First-principles data

r2SCAN meta-GGA predicts that KScO2 in P63/mmc has a volume of 13.6 Å³ per atom. r2SCAN+SOC predicts that Ca3Sn2PbSe6 in C2/m has a volume of 27.1 Å³ per atom. DFT (PBEsol) predicts that Cd3Te2Se in Cm has a volume of 32.1 Å³ per atom. DFT (PBEsol) gives NaAlSnTe4 in I-4 a volume of 35.8 Å³ per atom. mBEEF gives W3Pd in Pm-3n a volume of 15.2 Å³ per atom. HSE03 gives Mg2Sc2Cu in I4/mmm (under uniaxial strain of -1% in the [100] direction) a volume of 20.9 Å³ per atom. DFT-LDA predicts that B2 ScRu in Pm-3m has a volume of 15.5 Å³ per atom. In the lab, ScRu (Pm-3m) shows a volume of 16.43 Å³/atom (diffraction). PET-MAD-S 1.6 (machine-learned potential) predicts that tetragonal SiS2 in I-42d (-3% uniaxial strain along [001]) has a volume of 22.3 Å³ per atom. In experiments on unstrained SiS2 (I-42d), the volume is 21.34 Å³/atom (diffraction). HSE06 hybrid DFT predicts that Cu2AgAu in P2/m has a volume of 15.1 Å³ per atom. Tersoff (force field) predicts that zinc-blende SiGe in F-43m (under biaxial strain of +1.5% in the (111) plane) has a volume of 21.8 Å³ per atom. r2SCAN+rVV10 predicts that V2Ru in P-3m1 has a volume of 13.1 Å³ per atom. DFT (PBEsol) predicts that ZrAl2Ga in I4/mmm has a volume of 17.2 Å³ per atom. r2SCAN+rVV10 predicts that HfTi2Se6 in P-31m has a volume of 23.2 Å³ per atom. PET-MAD-S 1.6 (machine-learned potential) predicts that Ba2Sb in I4/mmm has a volume of 42.8 Å³ per atom. DFT (PBEsol) predicts that indium germanate (In2Ge2O7) in C2/m (under 12 GPa) has a volume of 12.0 Å³ per atom. As measured, In2Ge2O7 (C2/m) at ambient pressure has a volume of 12.54 Å³/atom (diffraction). vdW-DF-cx gives MoIr2Zn in P4/mmm a volume of 14.1 Å³ per atom. MACE-MPA-0 (machine-learned potential) gives SrPbAlTaO6 in F-43m a volume of 12.4 Å³ per atom. HSE06 hybrid DFT predicts that sodium nitrite (NaNO2) in Amm2 has a volume of 13.4 Å³ per atom. In experiments on NaNO2 (Imm2), the volume is 13.00 Å³/atom (30 K, diffraction). PET-OMat-S (machine-learned potential) gives Ba2TlTaO6 in Fm-3m (under uniaxial strain of +1.6% in the [001] direction) a volume of 15.6 Å³ per atom. AM05 predicts that InGaB2Sb4 in Amm2 has a volume of 24.2 Å³ per atom. MACE-MPA-0 (machine-learned potential) gives TiNiGa in P-62m a volume of 13.9 Å³ per atom. In experiments on it, the volume is 14.08 Å³/atom (diffraction). PET-MAD-S 1.6 (machine-learned potential) predicts that AlBN2 in R3m (at 1.5 GPa) has a volume of 8.1 Å³ per atom. PET-OMat-S (machine-learned potential) gives BaPbTi2O6 in Pmm2 (remark: doubtful: it relaxed to a cell whose proportions differ from the given one's by over 8%) a volume of 14.3 Å³ per atom. optB88-vdW gives GaBiIn2S6 in Cm a volume of 24.8 Å³ per atom.